WVN2 in Imm2, #44
functional: PBEsol
lowest optical phonon at the zone centre (negative if imaginary): 246.5 cm⁻¹
electron-phonon coupling constant λ: 0.394
electrons' mean free path at 300 K: 6.849 nm

3R-CaSi2, at 4 GPa
functional: r2SCAN
remark: doubtful
resistivity from phonons at 300 K (in the basal plane): 44.95 μΩ cm
resistivity from phonons at 300 K (along c): 30.42 μΩ cm
electron-phonon coupling constant λ: 0.156
electrons' mean free path at 300 K: 15.56 nm
lab value: CaSi2 (3-layer polytype, R-3m) at ambient pressure: resistivity = 33.2 μΩ cm (polycrystal, 273 K)